DFT results

With SevenNet-l3i5 (machine-learned potential), we obtain for MnCoNi6 in P4/mmm a volume of 11 Å³ per atom.

Calculations on Y2Re4SiGeC2 in Amm2 (-3.6% biaxial strain in the (001) plane, other dimensions held) with DFT-r2SCAN (remark: doubtful: the average over energy may be far from the value at the Fermi level itself, and can even change the other way) yield a density of states within about 0.2 eV of the Fermi level of 0.445 states/eV per atom.

With GFN1-xTB (tight binding), we obtain for SiGe in P3m1 (+1.6% biaxial strain in the (0001) plane, other dimensions held) (remark: without LO-TO splitting) a top optical phonon of 403 cm⁻¹. When Si0.5Ge0.5 (diamond-type random alloy, Fd-3m) is measured, the highest zone-centre phonon is 490 cm⁻¹ (film, 300 K, Raman scattering).

Calculations on RuTi in Pm3̄m with DFT (LDA) yield a density of states within about 0.2 eV of the Fermi level of 0.264 states/eV per atom, a mean Fermi velocity of 7.486 10⁵ m/s, a shear modulus (Hill average) of 118.1 GPa, a Young's modulus (Hill average) of 305.8 GPa, an elastic constant C11 of 470.1 GPa and an elastic constant C12 of 137.1 GPa.

With PET-OMAD-S (machine-learned potential), we obtain for ordered Ge₀.₇₅Sn₀.₂₅Te in P4/mmm an energy of formation of -0.1 eV per atom.

With DFT-PBEsol, we obtain for LaYAl₂O₆ in Imm2 ([001], [100] shear strain component = +3.6%) a computed smallest direct gap of 4.141 eV.

Calculations on Ni₃Cu₃Sn₂ in Pm (-1% [100] uniaxial strain) with DFT-r2SCAN yield a density of states within about 0.2 eV of the Fermi level of 0.449 states/eV per atom, an energy relative to the unstrained cell of 0.378 meV/atom and a uniaxial stress, positive in tension of -0.988 GPa.

With MACE-MPA-0 (machine-learned potential), we obtain for ScInO3 in R-3 (+1% biaxial strain in the (0001) plane) an energy relative to the unstrained cell of 2.552 meV/atom and a mean in-plane stress, positive in tension of 2.998 GPa.

Calculations on Cd2ZnS3 in Imm2 (at 3 GPa) with r²SCAN+D4 yield a static permittivity of 8.

Calculations on Hf₅Al₂C₃ in R3̄m with DFT-PBEsol yield a computed band gap of 0.0 eV.

With DFT (LDA), we obtain for ZB indium phosphide ((110) in-plane biaxial strain of +2.4%) a volume of 25 Å³ per atom. Experimentally, unstrained InP (F-43m) has a volume of 25.03 Å³/atom (diffraction).

With DFT (LDA), we obtain for NaBiSe₂ in R3̄m (remark: doubtful: it includes the strain energy of another functional's geometry) an energy of formation of -0.7 eV per atom.

Calculations on Fe7Co in Cmmm with EAM (force field) yield a bulk modulus of 175 GPa.

Calculations on In4Al2P3Sb3 in P3m1 with PBE0 yield a computed smallest direct gap of 0.884 eV.

With SevenNet-0 (machine-learned potential), we obtain for hafnium oxide in C2/m a volume of 15 Å³ per atom. When HfO2 (P21/c) is measured, the volume is 11.53 Å³/atom (diffraction).

With GFN1-xTB (tight binding), we obtain for ordered Ge₀.₂₅Si₀.₇₅ in Cm (-1% [001] uniaxial strain) an energy relative to the unstrained cell of 0.678 meV/atom and a uniaxial stress, positive in tension of -0.895 GPa.